At the PBE+D3(BJ) level, tetragonal Bi1 Li1 O2 (space group P4mm, #99) ((100) plane strained biaxially by +1.5%) shows a calculated smallest direct gap of 1.607 eV.

According to DFT (PBE), hcp Cu (space group P6₃/mmc, #194) ((0001) plane strained biaxially by +2%) has a lowest optical phonon at the zone centre (negative if imaginary) of 111.1 cm⁻¹.

At the PET-MAD-S 1.6+D3(BJ) (machine-learned potential) level, TaSbO5 (space group Pm) shows a lowest optical phonon at the zone centre (negative if imaginary) of 60.67 cm⁻¹.

According to DFT (PBEsol), hexagonal Cu1 Sn3 Zr5 (space group P6₃/mcm, #193) (uniaxial [112̄0] strain of -3%, laterally clamped) has a mean distance to the nearest neighbour of 2.773 Å, a shortest distance from Sn to its first shell of neighbours of 2.847 Å and a longest distance from Sn to its first shell of neighbours of 3.079 Å.

According to DFT (PBE), brookite TiO₂ (uniaxial strain ε = -1.5% along [010]) has a hole mass (harmonic mean over directions) of 1.575 m_e, an energy relative to the unstrained cell of 1.452 meV/atom and a uniaxial stress, positive in tension of -2.608 GPa. In experiments on unstrained TiO2 (anatase, I41/amd), the hole mass is 0.8 m_e.

According to DFT-LDA, SnMgO2 (space group P4mm) has a calculated smallest direct gap of 1.774 eV.

At the DFT (PBE) level, Ni2GeSi (space group Pmc21) (-1.5% biaxial strain in the (100) plane) shows a volume of 12.8 Å³/atom.

At the DFT (PBEsol) level, rhombohedral ordered Ge₁.₅Si₁.₅N₄ (space group R3, #146) (remark: doubtful) shows a hole mass (harmonic mean over directions) of 1.468 m_e.

According to WC, tetragonal Co6 Fe2 Ni1 Si3 (space group I4/mmm, #139) (uniaxial strain ε = +2% along [100]) has a calculated band gap of 0.00 eV.

According to DFT (PBE), monoclinic C7 Si5 (space group C2, #5) (remark: doubtful: it includes the strain energy of another functional's geometry) has a formation energy of 0.31 eV/atom.

According to DFT (PBE), NbWCN (space group Pmm2) (+4.5% shear strain between [010] and [001]) has a density of states within about 0.2 eV of the Fermi level of 0.113 states/eV per atom, an energy relative to the unstrained cell of 14.25 meV/atom and a shear stress of 9.269 GPa.

At the PBE0@PBE level, cubic Ge3 N4 (space group I4̄3d, #220) shows a calculated band gap of 4.07 eV.

At the MACE-MPA-0 (machine-learned potential) level, orthorhombic Br1 N1 Ti2 (space group Pmm2, #25) ((001) plane strained biaxially by +1.5%) shows a volume of 14.8 Å³/atom.

According to rev-vdW-DF2, hexagonal Mo1 S1 Se1 (space group P6̄m2, #187) (+2.25% [11̄00]/[0001] shear strain) has an energy relative to the unstrained cell of 0.526 meV/atom and a shear stress of 0.373 GPa.

According to MEAM (force field), trigonal Fe2 Mn1 (space group P3̄m1, #164) (remark: without LO-TO splitting) has a highest zone-center phonon frequency of 256 cm-1.

At the DFT (PBEsol) level, orthorhombic O6 Si2 Zr1 (space group C222, #21) shows a volume of 17.2 Å³/atom.

According to DFT (PBEsol), tetragonal Ga1 N3 Sc2 (space group I4/mmm, #139) has an elastic constant C33 of 366.3 GPa, an elastic constant C44 of 155.4 GPa, a Poisson's ratio (Hill average) of 0.220, a longitudinal speed of sound in a polycrystal of 8.792 km/s, a transverse speed of sound in a polycrystal of 5.268 km/s and an elastic Debye temperature of 787.1 K.

According to TPSS, Co2Pd (space group P4/mmm) has a volume of 16.0 Å³/atom.

At the r2SCAN meta-GGA level, tetragonal O2 Pb1 Zn1 (space group P4/nmm, #129) ((001) plane strained biaxially by +1%) shows a calculated band gap of 0.73 eV.

At the DFT (PBEsol) level, trigonal B1 In2 Sb3 (space group P3̄m1, #164) shows a lowest optical phonon at the zone centre (negative if imaginary) of 14.08 cm⁻¹.

At the PET-OMat-S (machine-learned potential) level, rhombohedral Mo1 Ni1 Si2 V2 (space group R3m, #160) shows a formation energy of -0.11 eV/atom.

According to AM05, orthorhombic S4 Sn1 Ti1 (space group Imma, #74) has a volume of 21.8 Å³/atom.

At the PET-MAD-S 1.6 (machine-learned potential) level, orthorhombic Ag5 Cd1 Sn2 (space group Pmm2, #25) (remark: without LO-TO splitting) shows a highest zone-center phonon frequency of 151 cm-1.

At the MEAM (force field) level, MnFeCo3Ni3 (space group P-4m2) (-1% biaxial strain in the (001) plane) shows an energy relative to the unstrained cell of 1.873 meV/atom and a mean in-plane stress, positive in tension of -2.689 GPa.

According to DFT (PBE), defect stannite ZnIn₂Se₄ has a volume of 28.7 Å³/atom. As measured, ZnIn2Se4 (I-4) has a volume of 26.60 Å³/atom (diffraction).

According to r2SCAN meta-GGA, monoclinic Hf1 O6 Sr2 Ti1 (space group C2/m, #12) has a volume of 12.8 Å³/atom.

At the PBE0@PBE level, Mg5Zn3Se6Te2 (space group P1) (P1 order with 54% unlike pairs) shows a calculated smallest direct gap of 3.062 eV.

At the DFT-LDA level, LiZr2NiIn (space group Cmmm) (remark: without LO-TO splitting) shows a highest zone-center phonon frequency of 501 cm-1.

According to DFT (PBEsol), 2H-CuAlO2 (space group P63/mmc) (-3% uniaxial strain along [0001]) (remark: doubtful) has a mean transverse strain of 0.909 %.

At the DFT (PBEsol) level, tetragonal Bi1 Na1 S2 (space group I4₁/amd, #141) ((001) plane strained biaxially by +3%) shows a volume of 24.1 Å³/atom.

At the mBJ level, rhombohedral ordered Sc₀.₅Ga₀.₅N (space group R3̄m, #166) (using the ScAlN₂ cell parameters) shows a mean electron effective mass of 0.60 m_e.

According to DFT (PBEsol), monoclinic Ge1 Nb3 Ni3 Si2 Sn1 (space group Pm, #6) has a volume of 15.4 Å³/atom.